Computed values

Compound & Space group & Case & Theory & Remark & Average volume per atom [Å³/atom] & measured \\
\hline
Ba2ZnSbO6 & Fm-3m & - & r2SCAN & - & 14 & - \\
tetragonal oxygen & P42/mnm, no. 136 & - & SevenNet-0+D3(BJ) (machine-learned potential) & doubtful: it relaxed to a cell whose proportions differ from the given one's by over 8% & 20 & - \\
tetragonal Sc2AuAg & P4/mmm, no. 123 & - & OFR2 & - & 19 & - \\
tetragonal HfV2Ga4 & I4/mmm, no. 139 & - & r2SCAN & - & 15 & - \\
trigonal Mg2HgZnS4 & P3m1, no. 156 & pressurized to 2 GPa & OFR2 & - & 22 & - \\
anatase-type zirconium dioxide & I41/amd, no. 141 & pressurized to 12 GPa & rigid-ion Morse (force field) & doubtful: it relaxed to a cell whose proportions differ from the given one's by over 8% & 13 & ZrO2 (P21/c) at ambient pressure: volume 11.70 Å³/atom (diffraction) \\
tetragonal NbZrN & P4/nmm, no. 129 & - & HSE06 & - & 15 & - \\
orthorhombic CuC2As3 & Cmcm, no. 63 & - & r2SCAN+D3(BJ) & - & 16 & - \\